{"compound": "WTiGe2", "space_group": "Pmm2", "method": "r²SCAN", "longest W bond length in the first coordination shell [angstrom]": 3.129}
{"compound": "SnSiGeC", "space_group": "R3m", "method": "PW91", "electronic DOS g(E_F) [states/eV per atom]": 0.040}
{"compound": "LuAlO3", "space_group": "C2/m", "method": "RPBE", "remark": "doubtful: it includes the strain energy of another functional's geometry", "E_form [eV per atom]": -2.9}
{"compound": "half-Heusler ScNiSb", "expt.": "band gap 0.38 eV (Arrhenius fit of resistivity)", "method": "GW (G0W0@PBE)", "theoretical energy band gap [eV]": 0.7}